DFT-LDA gives demicheleite-(Br) (BiSBr) a computed smallest direct gap of 1.818 eV. Measurements on BiSBr (Pnma) find a smallest direct gap of 2.03 eV (film, photothermal deflection spectroscopy). WC gives rhombohedral Ga$_{3}$Al$_{4}$As$_{7}$ (space group R3m) (R3m-ordered, unlike-pair fraction 29%) a computed smallest direct gap of 0.660 eV.